DFT results

- YTaPb [P4/nmm]: DFT (r2SCAN) cell volume per atom 24 Å³ per atom
- tetragonal InNa2H5 [P4/mmm]: DFT (LDA) cell volume per atom 14 Å³ per atom
- orthorhombic AlSnF5 [Immm]: DFT (r2SCAN) cell volume per atom 15 Å³ per atom
- A-type Y2O3 [P-3m1], -3% uniaxial strain along [11-20]: DFT-PBEsol cell volume per atom 13 Å³ per atom; vs experiment: unstrained Y2O3 (Ia-3): volume = 14.89 Å³/atom (diffraction)
- tetragonal NiNbSi [P4/nmm]: BEEF-vdW cell volume per atom 14 Å³ per atom
- C4Cl3CoO4Si [R3], at 1.5 GPa: HSE06+D3 cell volume per atom 18 Å³ per atom
- trigonal Sn2CaS3 [P-3m1]: PBEsol+D3(BJ) cell volume per atom 23 Å³ per atom
- monoclinic Co3FeTi12 [C2/m], -2% biaxial strain parallel to (001): PET-OMat-S (machine-learned potential) cell volume per atom 15 Å³ per atom